First-principles data

- Ag2Li4BiSb (P4/mmm), (1,1) superlattice: DFT (PBEsol) (remark: doubtful: the cells may differ in a second way, such as a distortion that only some of them made, so their differences needn't come from the stated change) atomic volume 17.7 Å^3/atom
- CsNaTe (P4/nmm): rSCAN formation energy from the elements -1.20 eV/atom
- CdHgSe2 (P3m1): DFT (PBEsol) formation energy from the elements -0.37 eV/atom
- NaMgSb (P4/nmm): DFT (PBEsol) m_e* 0.42 m0
- InGaS2, 2D slab, parallel-stacked bilayer with S in the hollow position: r2SCAN+D3(BJ) (remark: doubtful) valence band maximum below the vacuum level 6.64 eV
- Ga2AsP (P-4m2), (2,2) superlattice: DFT (PBE) Θ_D (elastic) 370.1 K
- ScNbRuFe (P4mm): DFT-LDA total magnetic moment per atom 0.00 μ_B/atom
- SnSb2Te4, sheet, two layers, parallel, Te over Sb: HSE06@PBE calculated E_g 0.64 eV
- ZnCdTe2 (P-4m2): DFT (PBEsol) density 5.805 g/cc, mean nearest-neighbor separation 2.685 Å, lattice parameter a 4.429 Å, unit cell dimension c 6.315 Å, mean Zn–neighbor distance (4 nearest neighbors) 2.648 Å
- GaP (R-3m): PBE+D3 atomic volume 21.0 Å^3/atom; vs measured: GaP (F-43m): volume 20.24 Å³/atom (diffraction)
- TiVCo4Sn2 (P4/nmm), (2,2) superlattice: LDA (VWN) total magnetic moment per atom 0.54 μ_B/atom
- L10 PtFe: DFT (PBE) total magnetic moment per atom 1.64 μ_B/atom; vs measured: net moment 1.7 μB/atom
- SnS2, 2D slab, bilayer, one layer rotated by 180°, S directly above Sn: PBE+D3(BJ) adhesion energy between the two layers 0.300 J m-2
- PdNiGe2 (Pmc21): DFT (r2SCAN) electronic density of states near the Fermi level (within about 0.4 eV) 0.299 states/eV per atom
- AlGa2P3 (P3m1): DFT (PBE) calculated E_g 1.64 eV
- GaInNAs (P3m1): DFT (r2SCAN) calculated E_g 0.00 eV